First-principles data

2H-tungsten(IV) selenide (space group P63/mmc) was studied in r2SCAN+rVV10, where its volume equals 20.8 Å^3/atom. When it is measured, the volume is 20.15 Å³/atom (diffraction).
ordered Al0.5Ga0.5VSe4 (space group C2) (-1.5% biaxial strain in the (001) plane) was studied in PBE0+D3(BJ)-ATM, where its computed energy band gap equals 1.56 eV.